{"compound": "Sn2AgSb", "space_group": "R-3m, no. 166", "system": "P2/m configuration, 50% heteroatomic pairs", "method": "DFT-PBEsol", "calculated bandgap energy [eV]": 0.0}
{"compound": "Cu2ZnSnS4", "space_group": "I-4", "system": "+0.8% biaxial strain in the (110) plane", "method": "BEEF-vdW", "remark": "doubtful: the gap is so narrow that the bands may be crossed or inverted", "calculated bandgap energy [eV]": 0.1}
{"compound": "Lu2NBi", "space_group": "P4/nmm", "system": "at 2 GPa", "method": "DFT-r2SCAN", "calculated bandgap energy [eV]": 0.0}
{"compound": "Pb2Li2YCa", "space_group": "P-3m1, no. 164", "system": "cell parameters taken from CaYLi2Sn2", "method": "DFT-HSE06", "calculated bandgap energy [eV]": 0.0}
{"compound": "ZnSr4", "space_group": "I4/mmm, no. 139", "system": "(100) plane strained biaxially by +2.4%, remaining dimensions unchanged", "method": "DFT-r2SCAN", "calculated bandgap energy [eV]": 0.0}
{"compound": "Ge2TeSe6", "space_group": "C2/m", "system": "+1.6% biaxial strain in the (010) plane, other dimensions held", "method": "DFT-HSE06", "calculated bandgap energy [eV]": 0.0}
{"compound": "AlAg7", "space_group": "Fmmm, no. 69", "method": "AM05", "calculated bandgap energy [eV]": 0.0}
{"compound": "CClSb", "space_group": "I4mm, no. 107", "method": "DD-RSH-CAM", "calculated bandgap energy [eV]": 4.6}
{"compound": "Ga3AlIn2Se6", "space_group": "P1, no. 1", "system": "P1 configuration", "method": "HSE06+D3(BJ)", "calculated bandgap energy [eV]": 1.7}
{"compound": "C6Cl2N2S4", "space_group": "P21/c, no. 14", "system": "external pressure of 4 GPa", "method": "DFT (LDA)", "calculated bandgap energy [eV]": 0.4}
{"compound": "VWO5", "space_group": "C2/c", "method": "TASK", "calculated bandgap energy [eV]": 0.0}
{"compound": "BaAlAsPO8", "space_group": "P3m1", "method": "DFT-HSE06", "calculated bandgap energy [eV]": 0.0}
{"compound": "TiWCSi", "space_group": "R3m", "system": "-1.2% biaxial strain in the (0001) plane", "method": "DFT-HSE06", "calculated bandgap energy [eV]": 0.0}
{"compound": "Li2HPS4", "space_group": "P1, no. 1", "system": "[100] axis strained uniaxially by -2%", "method": "DFT-PBEsol", "calculated bandgap energy [eV]": 2.6}
{"compound": "CdPb3S4", "space_group": "P-43m, no. 215", "method": "DFT-HSE06", "calculated bandgap energy [eV]": 1.3}
{"compound": "kyanite (Al2SiO5)", "space_group": "P-1, no. 2", "system": "[010] axis strained uniaxially by +3%", "experimental value": "unstrained Al2SiO5 (kyanite, P-1): band gap = 9.4 eV (300 K, normal-incidence specular reflectance)", "method": "GW (G0W0 from HSE06)", "calculated bandgap energy [eV]": 9.0}
{"compound": "NaCl-type InTe", "system": "[111] axis strained uniaxially by +2.4%", "experimental value": "unstrained InTe (I4/mcm): band gap = 0.22 eV (polycrystal, optical absorption)", "method": "DFT-PBEsol", "calculated bandgap energy [eV]": 0.0}
{"compound": "Bi2LaIn2Ag", "space_group": "P-3m1, no. 164", "method": "DFT-HSE06", "calculated bandgap energy [eV]": 0.0}
{"compound": "AgLa2LiO2Te2", "space_group": "P-4m2, no. 115", "method": "DFT-HSE06", "calculated bandgap energy [eV]": 2.6}
{"compound": "Al2Ga2P3Sb", "space_group": "Cm, no. 8", "method": "DFT-HSE06", "calculated bandgap energy [eV]": 1.4}
{"compound": "Sr2Pd2Al", "space_group": "Fdd2", "method": "DFT (LDA)", "calculated bandgap energy [eV]": 0.0}
{"compound": "RuW5Mo6", "space_group": "Immm, no. 71", "system": "cell parameters taken from Ta6W5Ru", "method": "DFT-r2SCAN", "calculated bandgap energy [eV]": 0.0}
{"compound": "Ga3Np", "space_group": "P4/mmm, no. 123", "system": "ε = +2.25% along [110], all other strain components zero", "method": "DFT-HSE06", "remark": "not the ground state", "calculated bandgap energy [eV]": 0.0}
{"compound": "Mg3Sn2Se2Te3", "space_group": "C2/m", "method": "DFT-r2SCAN", "calculated bandgap energy [eV]": 0.3}
{"compound": "MnLaP2", "space_group": "R-3m, no. 166", "method": "DFT-HSE06", "calculated bandgap energy [eV]": 0.0}
{"compound": "La2GeBr2", "space_group": "P-3m1, no. 164", "system": "+1.12% shear deformation between [1-100] and [11-20]", "method": "HSE06+D3", "calculated bandgap energy [eV]": 0.7}
{"compound": "CrNb3Ti2N6", "space_group": "P3m1, no. 156", "system": "cell parameters taken from Hf2Nb3CrN6", "method": "DFT-r2SCAN", "calculated bandgap energy [eV]": 0.0}
{"compound": "Li4HF3", "space_group": "Pm-3m, no. 221", "system": "[111] axis strained uniaxially by -1.5%", "method": "DFT-HSE06", "calculated bandgap energy [eV]": 8.7}
{"compound": "ordered Ge0.5Si0.5O2", "space_group": "Cmmm, no. 65", "method": "DFT-HSE06", "calculated bandgap energy [eV]": 5.1}
{"compound": "Zn2AuCaGe", "space_group": "I4mm, no. 107", "method": "DFT-r2SCAN", "calculated bandgap energy [eV]": 0.0}
{"compound": "α-Fe", "system": "[111] axis strained uniaxially by -2.4%", "experimental value": "unstrained Fe (Im-3m): band gap = 0 eV (a metal, no gap)", "method": "PBEsol+DMFT", "calculated bandgap energy [eV]": 0.0}
{"compound": "Cu4Pb4TeSSe4", "space_group": "P-1, no. 2", "method": "DFT (LDA)", "calculated bandgap energy [eV]": 0.0}